Computed values

r²SCAN+D3(BJ) predicts that La6AlSb2 (space group P-62m) has a formation energy per atom of -0.78 eV atom⁻¹.

DFT-r2SCAN gives Bi2YInO6 (space group Pc) (remark: doubtful) a harmonic mean of the directional hole effective masses of 2.216 m₀.

rVV10 predicts that Hf3TiSe5Te3 (space group P3m1) has a DOS within ~0.4 eV of EF of 0.328 states/eV per atom.

BLYP predicts that a Pt dopant on a Pd site in TaPdCu4 (space group F-43m) (1 in 4) has a DOS within ~0.4 eV of EF of 0.453 states/eV per atom.

BEEF-vdW predicts that Hg3CdTe4 (space group Pc) has a formation energy per atom of -0.14 eV atom⁻¹.

DFT-HSE06 predicts that a Si dopant on a C site in RbCrC2O6 (space group R-3) (1 in 8) has an energy of substitution of -2.13 eV.

r²SCAN+SOC gives Pt3Si (space group C2/m) a DOS within ~0.4 eV of EF of 0.301 states/eV per atom.

PET-OMAD-S (machine-learned potential) predicts that neutral Y on the Mg site in MgYSn2 (space group I-42m) (32-atom cell, from the pure elements) has an E_form of -0.81 eV.

DFT-r2SCAN gives a Tl dopant on a Hg site in stannite Cu2HgSnTe4 (1 in 5) (remark: doubtful: the k-mesh, or the interpolation on it, may be too coarse) an average distance from the dopant site to its 4 nearest neighbors of 2.957 Å.

SevenNet-0 (machine-learned potential) gives HfSbTe (space group Immm) (remark: doubtful: it relaxed to a cell whose proportions differ from the given one's by over 8%) a cell volume per atom of 25.8 A^3/atom.

Stillinger-Weber (force field) gives HgZn4Se4Te (space group Cm) a cell volume per atom of 24.7 A^3/atom.

DFT-HSE06 predicts that BeZnTeS (space group Cm) has an average electron effective mass of 0.38 m₀.

DFT-HSE06 gives GaAl3N4 (space group I-42m) a calculated largest spacing between adjacent energy levels near the Fermi level of 4.606 eV and a calculated energy of the lowest unoccupied state relative to the highest occupied state of 4.606 eV. Experiment gives Al0.75Ga0.25N (alloy, wurtzite, P63mc) a band gap of 5.25 eV (film, 300 K, deep-UV photoluminescence).

DFT-PBEsol predicts that a Pb dopant on an Al site in HfPdAgAl (space group F-43m) (1 in 8) has an energy of substitution of 1.16 eV.

SCAN+rVV10 predicts that Pb substituting for Ga (site 2 of 2) in MnGa2O4 (space group I-4) (1 in 10) (remark: doubtful: it includes the strain energy of another functional's geometry) has an energy of substitution of 3.41 eV.

HSE03+SOC gives the (11-20) face of BaPdGe2 (space group R-3m) (8.6 Å film) (remark: doubtful: it includes the strain energy of another functional's geometry) a surface energy γ of 0.68 J/m2.

DFT-PBEsol gives Fe3Co5Ni2 (space group Cm) a cell volume per atom of 10.6 A^3/atom.

DFT-HSE06 predicts that neutral Zn on the Nb site in Nb2Rh9Zn (space group P4/mmm) (48-atom cell) has a DOS within ~0.4 eV of EF of 0.548 states/eV per atom.

DFT-PBEsol predicts that SrRuOsO6 (space group P312) (remark: doubtful: the gap is so narrow that the bands may be crossed or inverted) has a calculated Eg of 0.08 eV.

DFT-PBEsol gives Ca3Mg3In2 (space group P-62m) a DOS within ~0.4 eV of EF of 0.644 states/eV per atom.

DFT-r2SCAN gives W6PtNi (space group P4/mmm) a DOS within ~0.4 eV of EF of 0.765 states/eV per atom.

r²SCANh predicts that ScIn2AlN4 (space group Pm) has a calculated Eg of 2.27 eV.

PBEsol+SOC gives Dy2CuGa (space group P4/mmm) (remark: not the ground state) a calculated Eg of 0.00 eV.

DFT-HSE06 gives Pd8Ni3Pt (space group P1) a DOS within ~0.4 eV of EF of 0.393 states/eV per atom, an electron spin polarization in an energy window around EF of -36.30 % and a largest on-site spin moment of 1.468 μ_B.